Simulation summary

| Crystal | Space group | Case | Theory | Remark | Result | expt. |
|---|---|---|---|---|---|---|
| Ga2AlN3 | No. 156 | - | rVV10 | - | atomic volume 11.6 Å³ per atom | - |
| MgAs2O4 | No. 12 | - | DFT-r2SCAN | - | static dielectric constant κ 9.1 | - |
| Ca4H6BrCl | No. 12 | +0.75% biaxial strain in the (010) plane | r²SCAN+D3(BJ) | - | lowest zone-center optical phonon frequency (negative if imaginary) 101.0 cm^-1; mean electronic dielectric constant ε∞ 4.297; polarization-averaged long-wavelength refractive index 2.073 | - |
| KSrP | No. 216 | - | DFT-PBEsol | - | atomic volume 32.7 Å³ per atom | - |
| Ru4NiPt3P4 | No. 215 | - | DFT (LDA) | doubtful | D(E) averaged from about 0.4 eV below to about 0.4 eV above EF 0.524 states/eV per atom | - |
| GaAlNAs | No. 115 | - | DFT-HSE06 | - | enthalpy of formation -0.40 eV per atom | - |
| CuGaSTe | P-3m1 | - | rVV10 | - | bulk modulus B0 30 GPa | - |
| SrPtPb3 | No. 107 | at 5 GPa | DFT (LDA) | - | atomic volume 26.1 Å³ per atom | - |
| Be2CdHgSe4 | No. 82 | - | DFT-HSE06 | - | density 6.053 g/cm³; average nearest-neighbor distance ⟨dNN⟩ 2.349 Å; unit cell dimension a 5.723 Å; length of lattice vector c 10.84 Å; average nearest-neighbor distance at the 2-coordinate Se site 2.248 Å | - |
| ZrV3C4 | No. 47 | - | PET-OMat-S (machine-learned potential) | - | atomic volume 10.0 Å³ per atom | - |
| Fe3N2 | No. 139 | +1.5% uniaxial strain along [100], other dimensions held | rev-vdW-DF2 | not the ground state | calculated energy band gap 0.00 eV | - |
| Li2PbGeTe4 | No. 121 | - | DFT-PBEsol | doubtful: the gap is so narrow that the bands may be inverted | harmonic mean of the directional hole effective masses 0.361 m₀ | - |
| Zn6S2SeTe3 | No. 156 | - | Stillinger-Weber (force field) | - | single-crystal elastic constant C44 27.62 GPa; Poisson's ratio (Voigt–Reuss–Hill average) 0.326; polycrystalline longitudinal sound velocity 5.134 km/s; S-wave velocity of the polycrystalline material 2.607 km/s; Debye temperature ΘD from the average sound velocity 298.6 K | - |
| LaPt3 | No. 221 | - | DFT-PBEsol | - | atomic volume 18.1 Å³ per atom | volume = 16.91 Å³/atom (diffraction) |
| TiWNi2Zn2 | P-3m1 | - | DFT-HSE06 | - | calculated energy band gap 0.00 eV | - |
| KNaTiF6 | No. 149 | - | DFT-HSE06 | - | enthalpy of formation -3.39 eV per atom | - |
| Na2LiRhH6 | No. 164 | +1.6% biaxial strain in the (0001) plane | DFT-PBEsol | - | lowest zone-center optical phonon frequency (negative if imaginary) 126.9 cm^-1 | - |
| Ce2N2Se | No. 164 | - | DFT-HSE06 | - | atomic volume 18.2 Å³ per atom | - |
| RuNiRh | No. 107 | - | DFT-r2SCAN | - | D(E) averaged from about 0.2 eV below to about 0.2 eV above EF 1.250 states/eV per atom; average Fermi velocity 3.695 10⁵ m/s; direction-averaged Drude plasma frequency 6.816 eV; in-plane Drude plasma frequency 7.141 eV; ħω_p,c 6.114 eV; product of resistivity and electron mean free path, averaged over directions 5.060 10⁻¹⁶ Ω m² | - |
| AgNi2Cu3 | No. 191 | - | EAM (force field) | without LO-TO splitting | ω_max(Γ) 348 cm^-1 | - |
| Zn2SSe | P-4m2 | +2.4% biaxial strain in the (001) plane | DD-RSH-CAM | - | calculated energy band gap 3.32 eV | - |
| Hg3SeTe2 | I-4m2 | -0.75% uniaxial strain along [100] | DFT-r2SCAN | without LO-TO splitting | ω_max(Γ) 148 cm^-1 | - |
| Fe3Ni2 | I4/mmm | - | DFT-r2SCAN | - | calculated energy band gap 0.00 eV | - |
| Ba4Hf3O10 | No. 139 | at 2 GPa | r²SCAN+D3(BJ) | - | static dielectric constant κ 28.8 | - |
| moncheite (platinum ditelluride) | - | - | DFT-r2SCAN | - | atomic volume 26.1 Å³ per atom | volume = 24.43 Å³/atom (diffraction) |
| Hf3ZrCN3 | P3m1 | - | AM05 | - | calculated energy band gap 0.00 eV | - |
| SrIn2O4 | Pnma | -3% biaxial strain in the (010) plane, other dimensions held | DFT-PBEsol | doubtful: two programs disagree under PBEsol | E_strain 24.88 meV atom⁻¹ | - |
| antiperovskite Sc3InN | Pm-3m | -2% uniaxial strain along [111] | DFT-PBEsol | - | lowest zone-center optical phonon frequency (negative if imaginary) 152.6 cm^-1 | - |
| InBr2 | C2/m | - | DFT (LDA) | without LO-TO splitting | ω_max(Γ) 243 cm^-1 | - |
| Heusler MnIr2Al | No. 225 | - | AM05 | - | atomic volume 13.4 Å³ per atom | - |
| GeGa2O4 | No. 40 | -1% biaxial strain in the (010) plane | GFN1-xTB (tight binding) | - | E_strain 1.392 meV atom⁻¹; average in-plane normal stress (+ tensile, − compressive) -1.436 GPa | - |
| TaGe | No. 225 | - | r²SCAN-L | - | atomic volume 18.1 Å³ per atom | - |